## Fr$_2$TlInCl$_6$ (Fm-3m)
RS-DDH results
calculated E$_g$ (direct): 5.255 eV

## ZrPt$_2$S$_5$Se (P3m1), same cell size and shape as TiPt$_2$S$_5$Se
TM results
calculated E$_g$ (direct): 1.034 eV

## RuPSe (P21/c), at 3 GPa
BLYP results
calculated E$_g$ (direct): 0.867 eV

## InAlPAs (Pmm2), +3% (001) biaxial strain, out-of-plane dimension fixed
DFT (PBEsol) results
calculated E$_g$ (direct): 0.720 eV

## Sc$_2$Se$_2$Te (Immm)
DFT (PBEsol) results
calculated E$_g$ (direct): 1.087 eV

## Zr2SnS5Se (P3m1), at 2 GPa
r2SCAN+rVV10 results
calculated E$_g$ (direct): 1.362 eV

## half-Heusler TiIrAs
PBE0 results
calculated E$_g$ (direct): 2.239 eV

## chalcopyrite BeGeN$_2$
HSE06 hybrid DFT results
calculated E$_g$ (direct): 4.530 eV
directional harmonic mean hole mass ⟨1/m$_h$*⟩⁻¹: 0.538 m0
lab value: BeGeN2 (Pmc21): band gap = 4.9 eV (powder, diffuse reflectance)